Computed values

elpasolite Cs2NaInCl6 | MS2 | theoretical direct band gap 3.696 eV [measured: optical gap = 4.9 eV (powder, UV-vis absorption)]
HfZrSnC [P-6m2] | PET-OMAD-S (machine-learned potential) | wavenumber of the lowest-lying optical phonon at the Brillouin zone centre (negative if imaginary) 54.20 cm⁻¹
Cd3S2Se [Imm2] | PET-MAD-S 1.6 (machine-learned potential) | wavenumber of the lowest-lying optical phonon at the Brillouin zone centre (negative if imaginary) 43.03 cm⁻¹ | lattice thermal conductivity (κ_xx + κ_yy + κ_zz)/3 at 300 K 7.727 W m-1 K-1 | lattice thermal conductivity (κ_xx + κ_yy + κ_zz)/3 at 300 K with one isotope per element 7.969 W m-1 K-1
ZrNbMn2 [P4/mmm] | DFT (r2SCAN) | mass density 8.064 g/cm^3 | mean distance to the closest neighbouring atom 2.674 angstrom | a 3.109 angstrom | c-axis lattice parameter 6.262 angstrom | avg. NN distance at the Zr site (8 neighbors) 2.753 angstrom
CdSn2Te2Se [C2] | DFT (r2SCAN) | avg. NN distance at the Cd site (6 neighbors) 3.035 angstrom
Ti3MoGe2 [P4/mmm] | DFT (PBEsol) (remark: doubtful: differences from other cells or methods may come from unequal k-meshes, smearings or other settings) | phonon-limited basal-plane resistivity at 300 K 83.45 uOhm cm | phonon resistivity ρ_ph parallel to c at T = 300 K 48.04 uOhm cm | EPC constant λ 0.596 | electronic mean free path ℓ at 300 K 2.506 nm
FePdNi4 [F-43m] | mBEEF (remark: doubtful) | magnetization M 0.99 μB per atom
Sr3AlPO3 [P63/mmc] | DFT (PBEsol) (remark: doubtful) | hole effective mass (harmonic mean over directions) 1.032 m_e
C9Si [R3m] | hybrid DFT (HSE06) | enthalpy of formation 0.31 eV/atom
HfRhPdAg [Pmmm] | optPBE-vdW | enthalpy of formation -0.60 eV/atom
ZrTaW8 [P-1] | PET-MAD-S 1.6 (machine-learned potential) (remark: without LO-TO splitting) | top zone-centre optical mode 253 cm⁻¹
CsLiCdO2 [C2/m] | DFT (PBEsol) | wavenumber of the lowest-lying optical phonon at the Brillouin zone centre (negative if imaginary) 42.20 cm⁻¹ | relative permittivity ε_r (electronic contribution, averaged over directions) 4.193 | long-wavelength index of refraction (isotropic average) 2.048
InAlN2 [P3m1], +1.5% uniaxial strain along [0001] | DFT (r2SCAN) | a 3.304 angstrom | c-axis lattice parameter 11.04 angstrom | mass density 5.407 g/cm^3 | mean distance to the closest neighbouring atom 1.978 angstrom | minimum distance from In to its nearest neighbors 2.100 angstrom | longest In bond length in the first coordination shell 2.211 angstrom
wurtzite MgSe [P63mc], -1% biaxial strain in the (0001) plane | DFT (PBEsol) (remark: without LO-TO splitting) | top zone-centre optical mode 295 cm⁻¹
SiS2 [Pna2_1] | DFT (PBEsol) | theoretical direct band gap 3.086 eV
K2PtCl6-type Rb2TiCl6 | DFT (PBEsol) | enthalpy of formation -1.90 eV/atom [measured: formation enthalpy = -1767 kJ/mol]
CaSrSTe [R3m] | WC | theoretical direct band gap 2.221 eV
CdLaCuGa2 [I-4m2] | DFT (PBEsol) | enthalpy of formation -0.43 eV/atom
LiScTe2 [R-3m] | DFT (PBEsol) | θ_D from the mean sound velocity 247.7 K
Ca2Ge3O8 [C2/m] | DFT (PBEsol) (remark: doubtful) | hole effective mass (harmonic mean over directions) 2.416 m_e
ZnBiS2I [C2/m] | hybrid DFT (HSE06) | V/N 25.2 Å3/atom
TaNiCu4 [F-43m] | SevenNet-l3i5 (machine-learned potential) | V/N 12.5 Å3/atom
PdGaIn4 [P4/mmm] | hybrid DFT (HSE06) (remark: doubtful) | mean density of states in a window of roughly ±0.2 eV centred on E_F 0.312 states/eV per atom
YCuMo2O8 [P-1] | DFT (r2SCAN) | electron effective mass m* 1.40 m_e
ZrCrGe [I4/mmm] | hybrid DFT (HSE06) | V/N 16.1 Å3/atom
SrCa4O5 [C2/m], (001)-plane biaxial strain: +1.6% | rigid-ion Morse (force field) | elastic strain energy 4.556 meV/atom | average in-plane stress (σ_xx + σ_yy)/2 (tensile > 0) 3.116 GPa
Ca2LaGaN [P4/mmm] | r2SCAN+SOC | V/N 23.8 Å3/atom
D022 VPd3 [I4/mmm], +2% biaxial strain in the (001) plane | DFT (r2SCAN) | mean density of states in a window of roughly ±0.2 eV centred on E_F 0.904 states/eV per atom | ⟨v_F⟩ 3.073 10⁵ m/s | spin polarization P close to the Fermi level 39.95 % | largest on-site spin moment 1.706 μ_B | elastic strain energy 7.017 meV/atom | average in-plane stress (σ_xx + σ_yy)/2 (tensile > 0) 3.633 GPa
Pt2CuZn [Pmmm] | TM | V/N 13.6 Å3/atom
33R-SiC, (0001)-plane biaxial strain: -1.5% | PET-OMat-S (machine-learned potential) | V/N 10.2 Å3/atom [measured: unstrained SiC (P3m1): volume = 10.33 Å³/atom (diffraction)]
Y2S3 [P-3m1] | LC-ωPBE | theoretical direct band gap 7.704 eV [measured: Y2S3 (monoclinic, P21/m): band gap = 2.58 eV]
LiYOSe [R3m] | DFT (r2SCAN) | theoretical direct band gap 2.647 eV